We ran rVV10 on 2H-VTe2 (P63/mmc, hexagonal) and found that its magnetization M is 0.31 μ_B/atom. When UPtP2 (P4/nmm, tetragonal) is calculated with r²SCAN, the magnetization M is 0.41 μ_B/atom. We ran PBEsol on NiTa2Br12 (P-1, triclinic) and found that its magnetization M is 0.13 μ_B/atom. When YCrPt6 (P4/mmm) is calculated with PBEsol, the magnetization M is 0.31 μ_B/atom. We ran AM05 on Cs3CrO8 (I-42m, tetragonal) and found that its magnetization M is 0.08 μ_B/atom. When CoCu (P-3m1, trigonal) is calculated with LDA+SOC, the magnetization M is 0.75 μ_B/atom. We ran PBEsol on PtNi4 (I4/m, tetragonal) (+1.6% biaxial strain parallel to (001)) and found that its magnetization M is 0.57 μ_B/atom. When Mn2CoPt (Cmmm, orthorhombic) (keeping the Mn2CoNi lattice) is calculated with r²SCAN (remark: doubtful), the magnetization M is 2.11 μ_B/atom. We ran PBEsol on TaFe6Ga (P4/mmm) (-3% uniaxial strain along [001]) and found that its magnetization M is 1.41 μ_B/atom. We ran OFR2 on PtPdNiGa (Pmmm, orthorhombic) and found that its magnetization M is 0.19 μ_B/atom. We ran PBEsol+SOC on Ba2DyBiO6 (Fm-3m, cubic) (under an applied pressure of 4 GPa) and found that its magnetization M is 0.49 μ_B/atom. When MnB (orthorhombic FeB-type, Pnma) is measured, the saturation moment per atom is 0.915 μB (ceramic, 5 K, SQUID magnetic hysteresis). When MnB (I41/amd) is calculated with optB88-vdW, the magnetization M is 0.85 μ_B/atom. We ran HSE06 on TiMnO4 (P21/c, monoclinic) (+1% biaxial strain parallel to (001)) and found that its magnetization M is 0.00 μ_B/atom. When Co0.25Pt0.75 (Pm-3m) is measured, the saturation moment per atom is 0.7 μB. We ran AM05 on L12-ordered CoPt3 (ferromagnetic alignment) and found that its magnetization M is 0.71 μ_B/atom. When Os2Fe4GaSn (Amm2, orthorhombic) (-1.2% biaxial strain parallel to (010)) is calculated with LDA, the magnetization M is 1.07 μ_B/atom. We ran WC on Mn2Ga2Si (P-3m1, trigonal) (-3% biaxial strain parallel to (0001)) and found that its magnetization M is 0.68 μ_B/atom. We ran rMGGAC on Ta2Pt9Ni (P4/mmm, tetragonal) and found that its magnetization M is 0.12 μ_B/atom. When PuIr3B2 (P6/mmm, hexagonal) (+1.6% biaxial strain parallel to (0001)) is calculated with HSE12s, the magnetization M is 0.92 μ_B/atom. We ran GAM on CuZn2P2O8 (P-1, triclinic) and found that its magnetization M is 0.08 μ_B/atom. When In2MnZnF6 (Fm-3m, cubic) (uniaxial [110] strain of -3%, laterally clamped) is calculated with r²SCAN, the magnetization M is 0.50 μ_B/atom. We ran PBEsol on Nb2Co8NiAl (P3m1, trigonal) and found that its magnetization M is 0.27 μ_B/atom. We ran r²SCAN on CoPd4Zn (P4/mmm) (at 3 GPa) (remark: doubtful: the cell isn't fully relaxed) and found that its magnetization M is 0.48 μ_B/atom. When MnInAsSe (R3m, rhombohedral) is calculated with LDA (remark: not the ground state), the magnetization M is 1.25 μ_B/atom. When D019 Fe3Ga (P63/mmc, hexagonal) (up-up-down spin configuration) is calculated with PBEsol+SOC, the magnetization M is 0.25 μ_B/atom. When Ti4CoCu8Al3 (P4/mmm) (at 8 GPa) is calculated with PBEsol+SOC, the magnetization M is 0.20 μ_B/atom. When H6VO3F3 (R3m, rhombohedral) (under an applied pressure of 6 GPa) is calculated with v2-sregTM, the magnetization M is 0.15 μ_B/atom. We ran HSE06 on V2MoSe6 (P-6m2, hexagonal) (+1% [11-20] uniaxial strain) and found that its magnetization M is 0.22 μ_B/atom. We ran HISS on LaNiO6Cl (P312, trigonal) (remark: not the ground state) and found that its magnetization M is 0.22 μ_B/atom. We ran PBEsol on CuFeCoSnGe (Pmma) (spins up-down-up-down) and found that its magnetization M is 0.00 μ_B/atom. When Pt10CoNi (P2/m) is calculated with mBEEF (remark: not the ground state), the magnetization M is 0.40 μ_B/atom. When UNi2Ge2 (I4/mmm) (+3% biaxial strain in the (100) plane, other dimensions held) is calculated with PBEsol, the magnetization M is 0.00 μ_B/atom. We ran M06-SX on MnPdSeS3 (Cm) (+0.8% uniaxial strain along [010]) and found that its magnetization M is 0.50 μ_B/atom.